Simulation summary

crystal; space group; case; experimental value; method; volume [Å³/atom]
CdMg2STe2; C222; -; -; HISS; 26.8
beta-MgAgSb; P4/nmm; +2.25% biaxial strain in the (100) plane; unstrained MgAgSb (I-4c2): volume = 22.27 Å³/atom (diffraction); optB88-vdW; 23.1
Ba2AlBiO6; Fm-3m; -; -; r²SCAN; 13.4
magnesium oxide; -; +1.5% strain applied along the [111] axis; unstrained MgO (Fm-3m): volume = 9.34 Å³/atom (300 K, diffraction); r²SCAN; 9.3
IrRhIn2; P4/mmm; -; -; TM; 16.5
CdZnSi2As4; I-4; (100)-plane biaxial strain: +2%; -; GGA-PBEsol; 22.9
YAu2; I4/mmm; -; -; PET-OMAD-S (machine-learned potential); 20.1
Sn2SiGe2; R3m; at 4 GPa; -; PET-OMat-S (machine-learned potential); 26.0
Mg2SSe; R-3m; -; -; LDA; 18.2
KLi5F6; C2/m; -; -; HSE; 10.3
TaInS2; P-6m2; -1.2% strain applied along the [0001] axis; -; TM; 20.1
As2Se3; P-3m1; at 4 GPa; As2Se3 (P21/c) at ambient pressure: volume = 25.93 Å³/atom (diffraction); rev-vdW-DF2; 21.8
LuH2I; R-3m; -; -; MACE-MPA-0+D3(BJ) (machine-learned potential); 16.2
ScZrIn; P6_3/mmc; -; -; HSE; 22.6
Ta; Im-3m; -1.2% uniaxial strain along [111]; unstrained Ta (Im-3m): volume = 18.01 Å³/atom (diffraction); r2SCAN+SOC; 18.0
LaAgGa2Al; Imm2; -; -; GGA-PBEsol; 20.2